According to DFT-PBEsol, MgZnSiO$_{4}$ (space group Imma) (+2.4% uniaxial strain along [010], other dimensions held) has a theoretical minimum direct energy gap of 2.850 eV.
According to DFT (LDA), SnO$_{2}$ (space group P6$_{4}$22) has a theoretical minimum direct energy gap of 2.047 eV. Measurements on SnO2 (rutile, P42/mnm) find a band gap of 3.5 eV.
According to HSE06@PBE, ordered Mg$_{0.5}$Zn$_{0.5}$SnO$_{3}$ (space group R3) (on the lattice of MgZnGe2O6) has a theoretical minimum direct energy gap of 4.785 eV.
At the DFT-PBE level, tetragonal WO$_{3}$ (space group P4/ncc) shows a theoretical minimum direct energy gap of 0.794 eV. In the lab, WO3 (P21/c) shows a smallest direct gap of 3.5 eV (direct optical gap, photoelectrochemical).
According to PBE+D3, NaHZnP$_{2}$O$_{7}$ (space group P$\bar{1}$) has a theoretical minimum direct energy gap of 4.646 eV.
According to revTPSS, Ga2AlAs2Sb (space group Imm2) has a theoretical minimum direct energy gap of 0.595 eV.
According to HSE06@PBE, Ba2YNbO6 (space group Fm-3m) has a theoretical minimum direct energy gap of 4.913 eV. In experiments on it, the band gap is 3.8 eV (powder, diffuse reflectance).
At the HSE06@PBE level, an ultrathin sheet of BiSbSTe$_{2}$ (+1.5% biaxial strain in its plane) shows a theoretical minimum direct energy gap of 1.465 eV.
According to PBE+D3, MgCdZnO3 (space group P3m1) (+4.5% uniaxial strain along [0001]) has a theoretical minimum direct energy gap of 0.433 eV.
At the AM05 level, ordered Mg$_{0.5}$Zn$_{0.5}$Se (space group P6$_{3}$mc) (+2.4% biaxial strain in the (0001) plane) shows a theoretical minimum direct energy gap of 1.703 eV.
At the LAK level, PtSi$_{4}$C$_{4}$Sn (space group R3m) shows a theoretical minimum direct energy gap of 0.701 eV.
At the DFT-HSE06 level, ordered In$_{0.25}$Ga$_{0.5}$Al$_{0.25}$As (space group Cm) (-0.75% uniaxial strain along [001]) shows a theoretical minimum direct energy gap of 1.557 eV.
At the DFT-r2SCAN level, tetragonal HfO$_{2}$ (+1.6% uniaxial strain along [100], other dimensions held) shows a theoretical minimum direct energy gap of 5.267 eV. Measurements on unstrained HfO2 (phase not stated) find a smallest direct gap of 5.9 eV.
At the PBE0 level, ordered Hf$_{0.5}$Zr$_{0.5}$O$_{2}$ (space group P$\bar{4}$m2) shows a theoretical minimum direct energy gap of 6.821 eV.
According to GW (G0W0 from PBE), PbTiO$_{3}$ (space group R3m) has a theoretical minimum direct energy gap of 4.189 eV.
At the HSE06@PBE level, MgCd3O4 (space group P3m1) shows a theoretical minimum direct energy gap of 1.415 eV.
At the DFT-PBEsol level, BaTiO$_{3}$ (space group Pm$\bar{3}$m) (on the lattice of PbTiO3) shows a theoretical minimum direct energy gap of 1.919 eV. When unstrained BaTiO3 (Pm-3m) is measured, the band gap is 3.41 eV (thermal gap from high-temperature equilibrium conductivity (above 600 C), conductivity minimum vs PO2).
According to GFN1-xTB (tight binding), CSi$_{6}$ (space group R3m) (remark: doubtful: the gap is so narrow that the bands may be crossed or inverted) has a theoretical minimum direct energy gap of 0.028 eV.
According to DFT-PBE, Ba2ZrHfO6 (space group Fm-3m) has a theoretical minimum direct energy gap of 3.320 eV.
At the PBE0 level, CSiO4 (space group P-3m1) shows a theoretical minimum direct energy gap of 4.145 eV.
According to RPBE, ZnSe$_{2}$O$_{5}$ (space group Pbcn) has a theoretical minimum direct energy gap of 2.986 eV.
At the PBE+rVV10L level, ordered Zr$_{0.5}$Ti$_{0.5}$O$_{2}$ (space group Pmn2$_{1}$) shows a theoretical minimum direct energy gap of 3.413 eV. In experiments on Zr0.5Ti0.5O2 (alloy, Pbcn), the band gap is 3.65 eV (diffuse reflectance at room temperature).
At the HSE06@PBE level, ordered PbGe$_{0.5}$Si$_{0.5}$O$_{4}$ (space group P3) (on the lattice of Sn2GeSiO8) shows a theoretical minimum direct energy gap of 3.066 eV.
At the GFN1-xTB (tight binding) level, ordered Si$_{0.5}$Ge$_{0.5}$ (space group R$\bar{3}$m) (remark: doubtful: the gap is so narrow that the bands may be crossed or inverted) shows a theoretical minimum direct energy gap of 0.881 eV.
According to GFN1-xTB (tight binding), TiSi$_{5}$C$_{6}$ (space group P3m1) (+0.5% uniaxial strain along [11-20]) has a theoretical minimum direct energy gap of 0.879 eV.
At the HSE06@PBE level, Cs2BaSnBr5Cl (space group Amm2) shows a theoretical minimum direct energy gap of 2.556 eV.
At the DFT (LDA) level, GaAl4P4As (space group R3m) (at 2 GPa) shows a theoretical minimum direct energy gap of 1.792 eV.
According to HSE06@PBE, NaCl-type NaBr has a theoretical minimum direct energy gap of 5.338 eV. Measurements on it find a band gap of 7.5 eV (NaCl structure, approximate value).
According to PBE0@PBE, ordered Sn$_{0.125}$Ge$_{0.125}$Si$_{0.75}$ (space group Cm) has a theoretical minimum direct energy gap of 1.857 eV.
According to HSE06@PBE, LaZnPO (space group P4/nmm) (-1% biaxial strain in the (100) plane) has a theoretical minimum direct energy gap of 1.371 eV. Measurements on unstrained LaZnPO (P4/nmm) find a band gap of 1.5 eV (approximate).
According to HSE06@PBE, SnPbCd$_{2}$Zn$_{4}$Te$_{8}$ (space group Pm) has a theoretical minimum direct energy gap of 1.768 eV.
According to DFT-HSE06, TaFe$_{2}$Al (space group Fm$\bar{3}$m) (on the lattice of CrFe2Al) has a theoretical minimum direct energy gap of 1.403 eV and a largest local spin magnetic moment μ$_{spin}$ of 0.000 μ_B.